{"compound": "Li4RaSb2 (lithium radium antimonide)", "space_group": "No. 166", "system": "+1% (0001) biaxial strain, out-of-plane dimension fixed", "method": "r2SCAN meta-GGA", "lowest optical phonon at the zone centre (negative if imaginary) [cm⁻¹]": 59.29}
{"compound": "infinite-layer SrCuO2", "space_group": "P4/mmm", "system": "-1.6% biaxial strain in the (001) plane", "method": "HSE06 hybrid DFT", "remark": "without LO-TO splitting", "highest zone-center phonon [cm-1]": 570, "lab value": "unstrained SrCuO2 (Cmcm): highest zone-centre phonon = 580 cm⁻¹ (single crystal, polarized far-infrared reflectivity fit)"}
{"compound": "D1a WNi4", "system": "uniaxially strained by +2% along [100], zero transverse strain", "method": "DFT (PBEsol)", "density of states within about 0.2 eV of the Fermi level [states/eV per atom]": 0.938, "energy relative to the unstrained cell [meV/atom]": 5.028, "uniaxial stress, positive in tension [GPa]": 7.013}
{"compound": "LaScTe (lanthanum scandium telluride)", "space_group": "No. 129", "method": "SOGGA", "volume [Å³/atom]": 26.6}
{"compound": "ordered Mg0.2Cd0.4Zn0.4S", "space_group": "No. 44", "method": "BLYP", "lowest optical phonon at the zone centre (negative if imaginary) [cm⁻¹]": 47.56}
{"compound": "Ta2SiC", "space_group": "R-3m", "system": "on the lattice of Ta2GaC", "method": "r²SCAN+D3(BJ)", "density of states within about 0.2 eV of the Fermi level [states/eV per atom]": 0.644, "mean Fermi velocity [10⁵ m/s]": 5.237}
{"compound": "B2 MnPd", "space_group": "Pm-3m", "system": "+1.2% biaxial strain in the (001) plane", "method": "HSE06 hybrid DFT", "remark": "not the ground state; doubtful", "energy relative to the unstrained cell [meV/atom]": -6.426}
{"compound": "sulfur trioxide", "space_group": "No. 14", "system": "biaxially strained by +1% in the (010) plane", "method": "HSE06+D3(BJ)", "lowest optical phonon at the zone centre (negative if imaginary) [cm⁻¹]": 38.78}
{"compound": "LiCu2VS4 (lithium copper vanadium sulfide)", "space_group": "No. 111", "method": "DFT (PBEsol)", "formation energy [eV/atom]": -0.79}
{"compound": "Zr-Co-Cu compound Zr5Co4Cu", "space_group": "No. 123", "method": "rev-vdW-DF2", "remark": "doubtful: it includes the strain energy of another functional's geometry", "formation energy [eV/atom]": -0.29}
{"compound": "NbIrPb", "space_group": "F-43m", "system": "on the lattice of NbIrSn", "method": "mBJ", "calculated band gap [eV]": 0.86}
{"compound": "NiPtH6 (nickel platinum hydride)", "space_group": "No. 148", "method": "r2SCAN meta-GGA", "formation energy [eV/atom]": 0.10}
{"compound": "ordered Cd0.5Zn0.5Se0.25Te0.75", "space_group": "No. 156", "method": "sX-LDA", "calculated smallest direct gap [eV]": 0.824}
{"compound": "KScGeBr3Cl3", "space_group": "P1", "method": "r2SCAN meta-GGA", "formation energy [eV/atom]": -1.77}
{"compound": "YZr2N3 (yttrium zirconium nitride)", "space_group": "No. 139", "system": "biaxially strained by +0.5% in the (001) plane", "method": "SevenNet-0 (machine-learned potential)", "energy relative to the unstrained cell [meV/atom]": 0.951, "mean in-plane stress, positive in tension [GPa]": 2.326}
{"compound": "Ba2Ni3S5", "space_group": "Cmmm", "method": "DFT (PBEsol)", "calculated band gap [eV]": 0.00}
{"compound": "BaMg2As2 (barium magnesium arsenide)", "space_group": "No. 70", "method": "DFT (PBEsol)", "bulk modulus [GPa]": 47}
{"compound": "nickel disilicide", "space_group": "No. 225", "system": "+3.6% (111) biaxial strain, out-of-plane dimension fixed", "method": "r2SCAN meta-GGA", "resistivity at 300 K [μΩ cm]": 12.2, "lab value": "unstrained NiSi2 (Fm-3m): resistivity = 50 μΩ cm (approximate value, silicide formed at 750 C)"}
{"compound": "anti-CdCl2-type diyttrium carbide", "system": "+1.6% (0001) biaxial strain, out-of-plane dimension fixed", "method": "HSE12s", "density of states within about 0.2 eV of the Fermi level [states/eV per atom]": 0.623, "mean Fermi velocity [10⁵ m/s]": 2.123, "energy relative to the unstrained cell [meV/atom]": 7.614, "mean in-plane stress, positive in tension [GPa]": 3.226}
{"compound": "InGeAsS", "space_group": "No. 156", "method": "rev-vdW-DF2", "bulk modulus [GPa]": 31}
{"compound": "Au2In2BiSb (gold indium bismuth antimonide)", "space_group": "No. 115", "system": "biaxially strained by +3% in the (001) plane", "method": "PET-OMat-S (machine-learned potential)", "lowest optical phonon at the zone centre (negative if imaginary) [cm⁻¹]": 37.25}
{"compound": "NaBaAgGeSe4", "space_group": "No. 82", "system": "same cell size and shape as NaBaAgSnSe4", "method": "SevenNet-0 (machine-learned potential)", "remark": "without LO-TO splitting", "highest zone-center phonon [cm-1]": 228}
{"compound": "Ca-Y-Al compound Ca3YAl8", "space_group": "No. 156", "method": "r²SCAN+SOC", "density of states within about 0.4 eV of the Fermi level [states/eV per atom]": 0.483}
{"compound": "Sc-Hg-Al compound Sc2HgAl", "space_group": "No. 123", "method": "HSE06 hybrid DFT", "calculated band gap [eV]": 0.00}